{"compound": "Sr3Mg2CdZn3Sb6", "space_group": "P3m1", "system": "(11-20) surface", "method": "DFT (r2SCAN)", "specific surface energy [J/m^2]": 0.54}
{"compound": "Cs6ZnTl6Ge6", "space_group": "R-3, no. 148", "system": "(10-11) facet", "method": "DFT (r2SCAN)", "specific surface energy [J/m^2]": 0.14}
{"compound": "Li3Ta2NbIr3Ga3", "space_group": "P3m1", "method": "r2SCAN+rVV10", "compression modulus [GPa]": 194}
{"compound": "Y3AsN4", "space_group": "I-43m, no. 217", "method": "DFT (r2SCAN)", "calculated electronic band gap [eV]": 0.00}
{"compound": "(SOF3)(BF4)", "space_group": "R3, no. 146", "method": "BSE on r2SCAN", "linear dichroism at the S 1s absorption edge [Mb]": 1.80, "E_CBM − E_peak for the first S K-edge XANES peak (BSE) [eV]": 6.8}
{"compound": "GeO2", "space_group": "Pmn21", "system": "temperature: 300", "method": "hybrid DFT (HSE06)", "BTE-calculated κ_latt in the direction of easiest heat flow at 300 K (DFT-HSE06) [W/m-K]": 43.42, "average isotopically pure lattice thermal conductivity at 300 K (BTE, HSE06) [W/m-K]": 27.52, "four-phonon scattering fraction for heat-carrying phonons at 300 K (BTE, HSE06) [%]": 2.4, "κ-weighted median phonon MFP (HSE06, BTE, 300 K) [nm]": 77.9, "a-axis lattice thermal conductivity at 300 K (BTE, HSE06) [W/m-K]": 43.42, "κL along b at 300 K (BTE, HSE06) [W/m-K]": 14.13, "measured": "GeO2 (P42/mnm): thermal conductivity = 52.9 W/(m K) (film, 1100 nm, along c, 300 K, time-domain thermoreflectance)"}
{"compound": "Zn2GeO4 (zinc orthogermanate)", "space_group": "R-3, no. 148", "system": "temperature: 300", "method": "Boltzmann equation in the hybrid HSE06", "average lattice thermal conductivity at 300 K from the Boltzmann transport equation (HSE06) [W/m-K]": 6.73, "lattice thermal conductivity along the least conductive direction at 300 K (BTE, HSE06) [W/m-K]": 5.06, "ratio of largest to smallest principal lattice thermal conductivity at 300 K from the phonon Boltzmann equation at the HSE06 level": 1.99, "average phonon linewidth-to-frequency ratio at 300 K from the Boltzmann transport equation with HSE06 [%]": 1.39}
{"compound": "NaLiYScSeS3", "space_group": "R3m, no. 160", "method": "DFT (r2SCAN)", "G-modulus [GPa]": 34, "Young's modulus [GPa]": 83}
{"compound": "MnGeO4", "space_group": "Cmmm", "system": "(010) surface", "method": "r2SCAN+U", "ionisation energy [eV]": 7.48}
{"compound": "Mo2AsTe4", "space_group": "R-3m, no. 166", "system": "temperature: 300", "method": "Boltzmann equation in r2SCAN+rVV10", "mean phonon thermal conductivity κph at 300 K calculated using r2SCAN with van der Waals corrections [W/m-K]": 18.9, "mean phonon Γ/ω at 300 K (r2SCAN BTE) [%]": 0.40, "proportion of κL due to wave-like phonon tunnelling at 300 K (Boltzmann equation, r2SCAN) [%]": 0.61}
{"compound": "PtAu4", "space_group": "I4/m, no. 87", "system": "(121) facet", "method": "DFT (r2SCAN)", "specific surface energy [J/m^2]": 1.01}
{"compound": "LiCr(TeO3)2", "space_group": "P3", "method": "r2SCANh", "average volume per atom [Å^3/atom]": 13.7}
{"compound": "Cu2MgO4", "space_group": "Pbcm, no. 57", "method": "DFT (r2SCAN)", "compression modulus [GPa]": 118}
{"compound": "PtAg3", "space_group": "Pm-3m, no. 221", "system": "element: Pt", "method": "r2SCAN, with a core hole", "mean Pt 4f7/2 BE (with core hole) [eV]": 70.45, "range of Pt 4f7/2 core-level binding energies across sites [eV]": 0.00}
{"compound": "ZnGaRhO4", "space_group": "Imma, no. 74", "method": "DFT (r2SCAN)", "compression modulus [GPa]": 198}
{"compound": "VBO4", "space_group": "I4_1/amd, no. 141", "system": "carriers: holes", "method": "a model fitted to full electron-phonon transport (PBEsol, on bands fitted to HSE06's)", "optimal orientation-averaged p-type S²σ from a model fitted to full e-ph matrix elements [μW/(cm K²)]": 23}
{"compound": "B9C2N9", "space_group": "P1, no. 1", "method": "evGW0", "calculated electronic band gap [eV]": 4.17}
{"compound": "RbNa(N3)2", "space_group": "Pnma, no. 62", "method": "r2SCAN+rVV10", "formation energy [eV/atom]": -0.15}
{"compound": "TiCrRe2", "space_group": "Fm-3m, no. 225", "method": "r2SCAN, from the optical spectrum", "Drude plasma energy ħω_p [eV]": 3.53}
{"compound": "RaSnS3", "space_group": "Pnma, no. 62", "method": "HSE06+D3", "formation energy [eV/atom]": -1.32}
{"compound": "OsAsS", "space_group": "P21", "method": "r2SCAN+rVV10", "crystal density [g/cc]": 10.08, "energy above the convex hull of competing phases [meV atom⁻¹]": 12, "E_coh [eV/atom]": 5.35, "measured": "OsAsS (arsenopyrite type, P21/c): density = 10.07 g/cm³ (298 K, X-ray density)"}
{"compound": "BaW2ReN6", "space_group": "Amm2, no. 38", "method": "DFT (r2SCAN)", "average volume per atom [Å^3/atom]": 14.7}
{"compound": "Th2InN", "space_group": "P4/nmm", "method": "DFT (r2SCAN)", "compression modulus [GPa]": 79}
{"compound": "NaLiY3Te2Se3", "space_group": "R3m, no. 160", "method": "r2SCAN+rVV10", "reflectance difference between polarizations at 633 nm [points]": 24}
{"compound": "MgAlPS", "space_group": "R3m, no. 160", "method": "DFT (r2SCAN)", "average volume per atom [Å^3/atom]": 21.5}
{"compound": "Ti4V4Fe15Si9", "space_group": "F-43m", "method": "DFT (r2SCAN)", "average volume per atom [Å^3/atom]": 11.5}
{"compound": "RbSnBi", "space_group": "C2221", "system": "temperature: 300", "method": "DFT (r2SCAN)", "largest principal value of the r2SCAN BTE lattice thermal conductivity tensor at 300 K [W/m-K]": 0.28, "direction-averaged phonon thermal conductivity of the isotopically pure crystal at 300 K from the Boltzmann transport equation with r2SCAN [W/m-K]": 0.27, "four-phonon contribution to the total scattering rate of heat-carrying phonons at 300 K (BTE, r2SCAN) [%]": 11.5, "Λ50 at 300 K (phonon BTE, r2SCAN) [nm]": 17.0, "r2SCAN phonon thermal conductivity in the a direction at 300 K from Boltzmann transport theory [W/m-K]": 0.27, "BTE-calculated b-direction phonon thermal conductivity κph at 300 K in r2SCAN [W/m-K]": 0.28}
{"compound": "Ta2Os4ZnSn", "space_group": "P4/mmm", "system": "(111) surface", "method": "DFT (r2SCAN)", "E_vac − EF [eV]": 4.22}
{"compound": "Ag2GeTeSe2", "space_group": "Cmc21", "system": "temperature: 600, bands: hse06, carriers: holes, doping: 19", "method": "strained cells' levels (r2SCAN, without spin-orbit coupling)", "hole deformation potential [eV]": 3.1}
{"compound": "Ni3BeZn2", "space_group": "P-3m1, no. 164", "method": "DFT (r2SCAN)", "formation energy [eV/atom]": -0.24}
{"compound": "CaTi2SnO6", "space_group": "R3, no. 146", "system": "gap: G0W0, wavelength: 633, pitch: 285, height: 316", "method": "Meep, on r2SCAN with the gap of G0W0 from r2SCAN", "efficiency η of a metalens zone (λ = 633 nm) [%]": 54}
{"compound": "Ti7O8N3", "space_group": "C2/m", "system": "wavelength: 555, thickness: 200", "method": "PBEsol, for the best-conducting or the mean polarisation", "lowest plasmon energy ħω_p (highest-conductivity or averaged polarization) [eV]": 1.68}